Simulation summary

rhombohedral BiRbKCsF6 [R3, #146] / DD-PBE0 / theoretical energy gap 8.78 eV
tetragonal SnBa3O4 [I4/mmm, #139] / r2SCAN+rVV10 / theoretical energy gap 0.00 eV
hexagonal CuAg2 [P63/mmc, #194], with the lattice vectors of Pt2Cu / AM05 / theoretical energy gap 0.00 eV
rhombohedral Al2In2Sc3N7 [R-3m, #166], +1% (0001) biaxial strain / HSE06 / theoretical energy gap 1.79 eV
orthorhombic copper zinc silicon sulfide (Cu2ZnSiS4) [Pmn21, #31] / DD-RSH-CAM / theoretical energy gap 3.31 eV [experimental value: optical gap = 3.25 eV (orthorhombic wurtz-stannite, optical band edge)]
monoclinic ScGe2SbSe4S [Cm, #8] / HSE06 / theoretical energy gap 1.04 eV
SiP [C2/m], -1.5% uniaxial strain along [010] / LMBJ / theoretical energy gap 1.46 eV [experimental value: unstrained SiP (Cmc21): band gap = 1.71 eV]
tetragonal AlInAu2Se4 [I-4, #82], with the lattice vectors of Ag2InAlSe4 / vdW-DF / theoretical energy gap 0.00 eV
Ti5Nb [P6/mmm] / HISS / theoretical energy gap 0.00 eV
tetragonal Al4NAs2Sb [I-4, #82] / GW (G0W0 from HSE06) / theoretical energy gap 1.04 eV
tetragonal HfSr2S4 [I4/mmm, #139] / PBE0 / theoretical energy gap 2.08 eV
orthorhombic Pd3Na2O4 [Immm, #71] / DD-RSH-CAM / theoretical energy gap 2.77 eV
Ca6HfO8 [Fm-3m] / LDA+U / theoretical energy gap 3.97 eV
hexagonal InTm2 [P63/mmc, #194], pressure: 3 GPa / HISS / theoretical energy gap 0.00 eV
hexagonal Ta4SiC2As [P-6m2, #187] / HISS+SOC / theoretical energy gap 0.00 eV
cubic RuLuNaH6 [F-43m, #216] / HSE06 / theoretical energy gap 4.05 eV
monoclinic HgPb2SeS2 [C2/c, #15] / CAM-B3LYP / theoretical energy gap 2.82 eV
hexagonal BeAgAs [P63/mmc, #194] / r2SCAN0 / theoretical energy gap 1.38 eV
hexagonal ZnPd2Hf [P63/mmc, #194] / HISS / theoretical energy gap 0.00 eV
trigonal Sn3TiS5Se3 [P3m1, #156] / HSE06 / theoretical energy gap 0.94 eV
YAgTe2 [Pmm2] / PBEsol / theoretical energy gap 0.00 eV
orthorhombic silver thiophosphate (Ag3PS4) [Pmn21, #31] / OFR2 / theoretical energy gap 1.30 eV [experimental value: band gap = 2.43 eV (powder, diffuse reflectance)]
orthorhombic CdAg2SiS2Te2 [Fmm2, #42] / PBEsol (remark: doubtful: the gap is so narrow that the bands may be crossed or inverted) / theoretical energy gap 0.04 eV
monoclinic TiHfSe4 [P2/m, #10], pressure: 2 GPa / vdW-DF2 / theoretical energy gap 0.00 eV